When monoclinic Nb2Se (#12) is calculated with PBEsol, the volume is 18 Å³/atom. As measured, it has a volume of 18.51 Å³/atom (diffraction). When In2TeS (P3m1) is calculated with G0W0 from r2SCAN, the computed band gap by G0W0 is 1.57 eV. When tetragonal Nb2OF5 (#139) is calculated with r²SCAN (remark: the magnetic order is undecided), the largest atomic moment is 0.65 μB, the magnetisation is 0.00 T, the size of the spin polarisation at Fermi level is 0.00 % and the lead of parallel spins over the best other order is -2 meV per magnetic atom. When rhombohedral Ti8O13 (#148) is calculated with DD-r2SCANH, the computed band gap is 0.3 eV. When monoclinic ZrY2O5 (#15) is calculated with r²SCAN, the density is 5.30 g/cm³, the energy above competing phases is 85 meV/atom and the cohesive energy is 7.28 eV/atom. We ran r²SCAN on lammerite (copper(II) orthoarsenate) (#14) and found that its shear modulus is 50 GPa and its Young's modulus is 129 GPa. When rhombohedral GeSb2S4 (#160) is calculated with the study of doping limits (r2SCAN+rVV10, against HSE06's band edges), the p-type doping limit above the valence-band top is 0.44 eV. We ran r²SCAN on the (11-1) surface of monoclinic AgIr7Co24Sc16 (#12) and found that its surface energy is 2.1 J/m2. We ran r²SCAN on Co8Pd (I4/mmm) and found that its shear modulus is 97 GPa and its Young's modulus is 250 GPa. When trigonal SnTl2As2O6 (#164) is calculated with HSE06, the computed band gap is 3.4 eV. When a neutral selenium-site vacancy in tetragonal InLiSiSe4 (#82) (Se-rich chemical potentials) is calculated with r2SCAN+rVV10, the formation energy is 2.4 eV. We ran PBEsol on rhombohedral V6Ta7 (#166) and found that its density is 12.81 g/cm³, its energy above competing phases is 41 meV/atom and its states at Fermi level is 1.23 per eV per atom. We ran HSE06, as a correction to r2SCAN+rVV10 on the (100) surface of tetragonal aluminum orthoarsenate (#82) and found that its ionisation energy by HSE06 is 11.47 eV and its electron affinity by HSE06 at the most stable face is 4.83 eV. When jeppeite (K2Ti6O13) (C2/m) is calculated with HSEsol, the net magnetic moment is 0.0 μB/atom. When ilmenite lithium metaniobate is calculated with r²SCAN, the depth of the self-trapped electron's level is 2.10 eV and the electron self-trapping energy is 0.84 eV. When orthorhombic MgSiAsP (#24) (start: r²SCAN, carriers: electrons) is calculated with G0W0 from r2SCAN, with spin-orbit coupling where it matters, averaged at 300 K, over all directions, the mean electron mass by G0W0 is 0.37 mₑ. When orthorhombic Ta3TiSi2 (#42) is calculated with r²SCAN, the formation energy is -0.7 eV/atom. We ran r²SCAN on the (010) surface of orthorhombic Th4Ge3Sb (#65) and found that its surface energy is 0.8 J/m2. We ran r²SCAN on C15 LaNi2 (Fd-3m) and found that its spin polarisation of the current, negative for the minority spin is 0.00 %, its lowest plasma frequency of any direction is 3.67 eV, its highest plasma frequency of any direction is 3.67 eV, its resistivity times mean free path is 15.8 10⁻¹⁶ Ω m², its resistivity times mean free path, along the best axis is 15.8 10⁻¹⁶ Ω m² and its resistivity times mean free path, along the worst axis is 15.8 10⁻¹⁶ Ω m². When rhombohedral Tl2HgO (#160) is calculated with vdW-DF-cx, the density is 10.97 g/cm³ and the energy above competing phases is 15 meV/atom. We ran r2SCAN+rVV10 on monoclinic Bi15AgGe16Te48 (#5) and found that its bulk modulus is 24 GPa. When Ir3Sn4 (Pnma) is calculated with PBEsol, the formation energy is -0.1 eV/atom. When monoclinic Ge11CN16 (#6) is calculated with r2SCANh, the net magnetic moment is 0.0 μB/atom. We ran r²SCAN on D023-Ga3Zr and found that its shear modulus is 76 GPa and its Young's modulus is 185 GPa. We ran an estimate of Ce³⁺'s light (r2SCAN+U ΔSCF and a learned potential's force constants, scaled to measurement) on xenotime YPO4 (I41/amd) and found that its estimated energy of Ce³⁺'s 5d-4f emission is 3.82 eV. When wurtzite HgS (P63mc) is calculated with r2SCAN+rVV10, the net magnetic moment is 0.0 μB/atom. When triclinic W2CuSmO8 (#2) is calculated with r²SCAN, the formation energy is -2.5 eV/atom. When the (101) surface of tetragonal iron monoaluminide (#123) is calculated with r²SCAN, the work function is 4.7 eV. We ran r²SCAN on the (21-34) surface of Sr3WO6 (R-3) and found that its surface energy is 0.8 J/m2. When LiMn(CO3)2 (P-1) is calculated with r2SCAN+rVV10, the net magnetic moment is 0.0 μB/atom. We ran r2SCANh on monoclinic Ti7Zn16SiO32 (#12) and found that its density is 5.39 g/cm³ and its energy above competing phases is 46 meV/atom. When trigonal GaSiO3 (#162) is calculated with r2SCAN (on a learned potential's structures, which DFT didn't relax again where its forces were small, with any size correction from that potential's own relaxations), the migration barrier for interstitial Cu along the easiest path is 0.414 eV.